Within DFT-PBEsol, CsAuBr₂Cl (#8) (at 1 GPa) is found to have a lattice constant a of 10.53 Å, a lattice constant b of 10.62 Å, a lattice constant c of 7.555 Å, a density of 5.754 g/cm³, a mean distance to the nearest neighbour of 2.681 Å and a shortest distance from Cl to its first shell of neighbours of 2.339 Å. Fe3Ni2 (P4/mmm) was studied in DFT-PBEsol, where its lattice constant a equals 2.443 Å, its lattice constant c equals 18.11 Å, its density equals 8.754 g/cm³, its mean distance to the nearest neighbour equals 2.443 Å, its shortest distance from Fe to its first shell of neighbours equals 2.443 Å and its longest distance from Fe to its first shell of neighbours equals 2.582 Å. Within DFT-PBE, CdB₂CSi (#46) (at 9 GPa) is found to have a density of states within about 0.2 eV of the Fermi level of 0.152 states/eV per atom. K₂SnGeCl₆ (#6) (+1.5% biaxial strain in the (100) plane, other dimensions held) was studied in LAK, where its mean electron effective mass equals 2.15 m_e. TiMoCo₂ (#65) was studied in PET-OMat-S (machine-learned potential), where its formation energy equals -0.11 eV/atom. An isolated sheet of TaSnS₄ was studied in DFT-PBE, where its density of states within about 0.2 eV of the Fermi level equals 0.434 states/eV per atom. In experiments on AgCl (Fm-3m), the volume is 21.33 Å³/atom (diffraction). AgCl (#186) was studied in DFT-PBEsol, where its volume equals 25.4 Å³/atom. WCoNiSi6 (I4mm) (at 6 GPa) was studied in DFT-PBEsol, where its lattice constant a equals 3.570 Å, its lattice constant c equals 18.64 Å, its density equals 6.570 g/cm³, its mean distance to the nearest neighbour equals 2.297 Å and its mean distance from the W site to its 8 nearest neighbours equals 2.568 Å. ZrSiC₂ (#156) was studied in DFT-PBEsol, where its density equals 4.521 g/cm³, its mean distance to the nearest neighbour equals 1.978 Å, its lattice constant a equals 3.309 Å, its lattice constant c equals 16.65 Å and its mean distance from the Zr site to its 4 nearest neighbours equals 2.132 Å. MnCoB₂ (#31) was studied in DFT-PBEsol, where its density of states within about 0.2 eV of the Fermi level equals 0.511 states/eV per atom, its spin polarisation near the Fermi level equals -45.38 % and its largest spin moment on one atom equals 1.742 μB. Y2MnNiPb2 (P-4m2) was studied in PET-OMat-S (machine-learned potential), where its bulk modulus equals 69 GPa. Within DFT-PBEsol, MgCu₃O₄ (#6) is found to have a density of 5.206 g/cm³, a mean distance to the nearest neighbour of 1.913 Å, a lattice constant a of 5.104 Å, a lattice constant b of 3.259 Å, a lattice constant c of 5.372 Å and a β of the conventional cell of 95.42 °.